Computed values

CoF2 in P42/mnm (in the unit cell of MnF2) was studied in PBE+U, where its lowest zone-centre optic mode frequency (negative when imaginary) equals 82.98 cm-1.
Within r²SCAN, SnGeSi2O8 in C2 ((010) biaxial strain, ε = -2%) is found to have a distance from Si to its farthest first-shell neighbor of 1.627 Å and a (010) out-of-plane strain of 0.905 %.
Within PBE, Li2ZnOSe in P4/mmm (remark: without LO-TO splitting) is found to have an ω_max(Γ) of 490 cm-1.
W6PtPd in P4/mmm was studied in PBEsol (remark: doubtful: it includes the strain energy of another functional's geometry), where its ΔH_f equals 0.09 eV/atom.
Within r2SCAN+D3(BJ), ordered SnS0.6Se1.4 in Cm (remark: doubtful: it includes the strain energy of another functional's geometry) is found to have a ΔH_f of -0.49 eV/atom.
Within MACE-MPA-0 (machine-learned potential), HfWCSi in R3m ([1-100] axis strained uniaxially by +2%) is found to have a strain energy of 3.436 meV/atom and a uniaxial tensile stress (negative in compression) of 3.877 GPa.
Within PBEsol, WMo2 in P-3m1 ([0001] axis strained uniaxially by +3%) is found to have an a of 4.400 Å, a c-axis lattice parameter of 2.800 Å, a crystal density of 13.29 g/cm3, a mean nearest-neighbour (NN) spacing of 2.705 Å, a shortest W nearest-neighbour distance of 2.707 Å and a distance from W to its farthest first-shell neighbor of 2.800 Å.
CoCuGe2 in Pnnm was studied in PET-OMat-S (machine-learned potential), where its ΔH_f equals -0.05 eV/atom.
Experiment gives ZrO2 (Pca21) a = 5.26, b = 5.068, c = 5.077 Å (diffraction, on the paper's own axes). Experiment gives unstrained ZrO2 (phase not stated) a density of 6.1 g/cm³ (ceramic, approximate value). ferroelectric orthorhombic ZrO2 ((001) biaxial strain, ε = +0.5%) was studied in PBEsol, where its a equals 5.283 Å, its lattice constant b equals 5.075 Å, its c-axis lattice parameter equals 5.054 Å, its crystal density equals 6.040 g/cm3, its mean nearest-neighbour (NN) spacing equals 2.069 Å and its shortest O nearest-neighbour distance equals 2.039 Å.
Experiment gives Ni0.5Pt0.5 (alloy, Fm-3m) a saturation moment per atom of 0.22 μB (average moment per atom). Within PBE, NiPt in Imm2 is found to have a magnetic moment of 0.48 μB per atom.
Within PBE, ScTaReZn in F-43m is found to have a mean atomic volume of 16.8 Å^3/atom.
Within PBEsol, BaPbHf2O6 in Pmm2 is found to have a crystal density of 9.323 g/cm3, an a of 4.139 Å and a c-axis lattice parameter of 4.152 Å.
Within SevenNet-l3i5 (machine-learned potential), BaCaHf2O6 in P4/mmm is found to have a ΔH_f of -3.32 eV/atom.
Nb3CN2 in C2/m (-2.25% biaxial strain in the (001) plane) was studied in rSCAN, where its DOS near E_F (about ±0.4 eV) equals 0.415 states/eV per atom, its strain energy equals 17.66 meV/atom and its ⟨σ_∥⟩ (tension positive) equals -10.93 GPa.
MgCdZn8O10 in P3m1 was studied in MACE-MPA-0 (machine-learned potential), where its mean atomic volume equals 12.8 Å^3/atom.
TiVSi4 in F222 ((100) biaxial strain, ε = -3.6%) was studied in MS2, where its DOS near E_F (about ±0.2 eV) equals 0.267 states/eV per atom.